crystal; space group; case; experiment; functional; remark; net magnetization [μB/atom]
hexagonal MnS; P6₃/mmc; -; -; DFT-PBEsol; not the ground state; 1.02
tetragonal CeCu₂Ge₂; I4/mmm; -; -; DFT (LDA); -; 0.09
tetragonal MgCd₂Mn₃Te₆; P4/mmm; at 1 GPa; -; DFT (LDA); -; 1.15
monoclinic HfTiV₂O₈; Pm; -; -; PBE+U; -; 0.17
PtFeCo3Ni3; P4mm; -; -; DFT (LDA); -; 1.24
VSe₂; -; free-standing 2D crystal, +1% biaxial strain in its plane; -; DFT-HSE06; "not the ground state; doubtful"; 0.34
lambda-NdBO₃; -; at 3 GPa; -; DFT-PBEsol; -; 0.60
InSbNi2O6; R3; +1% biaxial strain in the (0001) plane; -; DFT-r2SCAN; -; 0.00
Fe2CoPdNi4; Pmmm; -2.25% uniaxial strain along [010]; -; DFT-PBEsol; -; 1.29
monoclinic RuCoNi; P2₁/m; +1.5% biaxial strain in the (100) plane, other dimensions held; -; vdW-DF2; -; 0.57
cubic VFeCoGe; F4̄3m; -; VFeCoGe (alloy, Im-3m): saturation moment per atom 0.4481 μB (100 K, magnetization isotherm to 3 T); DFT (LDA); -; 0.48
monoclinic V₂WTiO₈; Pm; on the lattice of Hf2WTiO8; -; DFT (LDA); -; 0.29
Ni; Im-3m; -; Ni (bcc, Im-3m): saturation moment per atom 0.52 μB (film under 3.5 nm thick on GaAs(001)); WC; -; 0.57
MnGaGe; P4/nmm; +1% biaxial strain in the (100) plane, other dimensions held; unstrained MnGaGe (P4/nmm): saturation moment per atom 0.5533 μB (4.2 K, saturation magnetization); DFT-PBE; -; 0.69
TiVO4; Pc; +2.25% biaxial strain in the (001) plane, other dimensions held; -; DFT-PBE; -; 0.17
triclinic Hg₃FeO₃F₃; P1; -; -; PBE+U; -; 0.00
hexagonal TiNbCo₆; P6̄m2; -; -; DFT-PBEsol; -; 0.00
tetragonal Fe₂CoNi; I4̄m2; +2.4% uniaxial strain along [110]; -; DFT-PBEsol; -; 1.82
tetragonal Co₂Cu; I4/mcm; -; -; DFT-PBEsol; -; 1.10
tetragonal TaMoIn₆; P4/mmm; -; -; DFT-PBE; -; 0.12
tetragonal VWO₅; I4mm; at 12 GPa; -; DFT-PBE; -; 0.02
cubic KNaVF₆; F4̄3m; +1% biaxial strain in the (001) plane; -; rSCAN; -; 0.11
rhombohedral Mn₂Co₄GaPb; R3̄m; -; -; DFT-PBEsol; -; 1.15
trigonal HfVTiO₆; P3m1; at 10 GPa; -; DFT-HSE06; -; 0.11